chalcopyrite silver indium selenide, +1% biaxial strain in the (110) plane by PET-OMat-S (machine-learned potential) (remark: without LO-TO splitting) -> highest phonon wavenumber at q = 0 (without LO–TO splitting) 189 cm⁻¹; vs experiment: unstrained AgInSe2 (I-42d): highest zone-centre phonon = 219 cm⁻¹ (single crystal, polarised far-infrared reflectivity at room temperature)
AuBa2CuO4 (P4/mmm), -3% biaxial strain in the (100) plane by PBEsol+D3(BJ) -> magnetic moment 0.00 μB per atom
10H-silicon carbide (P3m1), at 16 GPa by r2SCAN meta-GGA -> mean atomic volume 9.7 Å3/atom; vs experiment: SiC (P3m1) at ambient pressure: volume = 10.34 Å³/atom (diffraction)
MgRhTiTl (F-43m) by PET-OMAD-S+D3(BJ) (machine-learned potential) -> wavenumber of the lowest-lying optical phonon at the Brillouin zone centre (negative if imaginary) 156.2 cm⁻¹
AsGa4NP2 (I-42m), +5.4% shear strain between [110] and [001] by GFN1-xTB (tight binding) (remark: without LO-TO splitting) -> highest phonon wavenumber at q = 0 (without LO–TO splitting) 375 cm⁻¹
Mo2SSe2Te (R3m), +1.2% biaxial strain in the (0001) plane by r2SCAN+D3(BJ)-ATM -> ΔE vs. the undeformed cell 4.000 meV atom⁻¹, mean biaxial stress (tension positive) 2.486 GPa
MgGeF6 (Fm-3m) by WC (remark: doubtful) -> directionally averaged hole effective mass (harmonic mean) 2.717 m0
As4Ga3In3Sb2 (Cm) by PET-MAD-S 1.6 (machine-learned potential) -> arithmetic mean of the Voigt and Reuss shear moduli 28.72 GPa, VRH-averaged elastic modulus E 73.05 GPa, frequency of the highest optical mode at Γ in the computed cell 239.3 cm⁻¹, νH 0.272, empirically estimated Vickers hardness 4.336 GPa, polycrystalline longitudinal sound velocity 4.075 km/s
NbNiV2 (P4/mmm) by DFT-LDA -> DOS near EF (about ±0.2 eV) 1.561 states/eV per atom, average electron speed at the Fermi level 2.243 10⁵ m/s
Ni8Sn (I4/mmm), +3% biaxial strain in the (001) plane by HSE06 hybrid DFT (remark: doubtful: the cell isn't fully relaxed) -> magnetic moment 0.67 μB per atom
RhPt2Si (C2/m) by DFT-LDA -> DOS near EF (about ±0.2 eV) 0.743 states/eV per atom
Ag2SiTe4Zn (I-42m) by HSE06 hybrid DFT -> calculated band gap 0.92 eV
AsScTeY (R3m) by PET-OMat-S (machine-learned potential) -> mean atomic volume 25.1 Å3/atom
ordered Au2AgZn0.5Cd0.5 (I4/mmm) by BLYP -> DOS near EF (about ±0.2 eV) 0.284 states/eV per atom
Ag3Al2GaLi3Sc3 (Imm2), +0.5% biaxial strain in the (001) plane by PET-MAD-S 1.6 (machine-learned potential) -> mean atomic volume 17.0 Å3/atom
ordered CaCuAs0.5Sb0.5 (P-6m2) by HSE06 hybrid DFT -> arithmetic mean of the Voigt and Reuss shear moduli 40.85 GPa, VRH-averaged elastic modulus E 99.70 GPa, elastic stiffness constant C11 150.6 GPa, elastic stiffness constant C12 46.22 GPa, elastic stiffness constant C13 25.42 GPa, elastic stiffness constant C33 76.10 GPa
lithium triniobate (C2/c) by MACE-MPA-0 (machine-learned potential) -> mean atomic volume 12.2 Å3/atom; vs experiment: LiNb3O8 (P21/c): volume = 11.39 Å³/atom (diffraction)
Th3Se3H3IBr2 (Cm) by rVV10 -> calculated lowest direct bandgap 2.650 eV
OsRe7 (P-6m2) by r2SCAN meta-GGA -> mass density 21.22 g/cm³, mean nearest-neighbor separation 2.728 angstrom, a-axis lattice constant 5.517 angstrom, unit-cell parameter c 4.434 angstrom, average distance from Re to its 12 nearest neighbors 2.744 angstrom, average distance from Os to its 12 nearest neighbors 2.744 angstrom
TiRuAl2 (Fm-3m) by PET-OMat-S (machine-learned potential) (remark: without LO-TO splitting) -> highest phonon wavenumber at q = 0 (without LO–TO splitting) 334 cm⁻¹
Ca4Co (Pm-3m) by r2SCAN-L -> mean atomic volume 33.3 Å3/atom
BF2 (P2_1/c), at 2 GPa by rVV10 -> calculated lowest direct bandgap 4.834 eV
Y3Sc2Al2N7 (R-3m) by r2SCAN+D3(BJ)-ATM -> formation energy from the elements -1.76 eV per atom
LaZrZnCd (I4/mmm) by GGA-PBEsol -> K0 73 GPa
Cu2LaLuO2Te2 (P4mm) by GGA-PBEsol -> directionally averaged hole effective mass (harmonic mean) 0.347 m0, arithmetic mean of the Voigt and Reuss shear moduli 25.45 GPa, VRH-averaged elastic modulus E 69.07 GPa, elastic stiffness constant C11 162.6 GPa, elastic stiffness constant C12 47.74 GPa
Al2BaS2Se2 (Cccm) by HSE06 hybrid DFT -> a-axis lattice constant 6.086 angstrom, b lattice parameter 11.31 angstrom, unit-cell parameter c 11.24 angstrom, mass density 3.548 g/cm³, mean nearest-neighbor separation 2.449 angstrom, average distance from Ba to its 8 nearest neighbors 3.352 angstrom
chalcopyrite AgGaSe2 (I-42d) by PET-OMAD-S (machine-learned potential) -> Tr(κL)/3 at 300 K 1.068 W m⁻¹ K⁻¹, κL perpendicular to c at 300 K 1.095 W m⁻¹ K⁻¹, lattice thermal conductivity parallel to c (300 K) 1.015 W m⁻¹ K⁻¹, Tr(κL)/3 at 300 K with zero isotopic mass variance 1.074 W m⁻¹ K⁻¹; vs experiment: thermal conductivity = 1.1 W/(m K) (295 K, earlier value), thermal conductivity = 1.1 W/(m K) (single crystal, in the basal plane), thermal conductivity = 1 W/(m K) (single crystal, along c)
Al3CuGe2Sc3 (P-62m) by HSE06 hybrid DFT (remark: doubtful: it includes the strain energy of another functional's geometry) -> formation energy from the elements -0.69 eV per atom
NbW3 (Immm) by HISS -> mean atomic volume 16.1 Å3/atom
AlN3W (P2_1/m) by r2SCAN meta-GGA -> wavenumber of the lowest-lying optical phonon at the Brillouin zone centre (negative if imaginary) 76.90 cm⁻¹, average high-frequency dielectric constant 6.283, static refractive index n(0) averaged over directions 2.506
MoNiSi3Zr (Amm2) by HSEsol -> calculated band gap 0.00 eV
AgNa2NbO4 (I-42m) by MACE-MPA-0 (machine-learned potential) (remark: without LO-TO splitting) -> highest phonon wavenumber at q = 0 (without LO–TO splitting) 755 cm⁻¹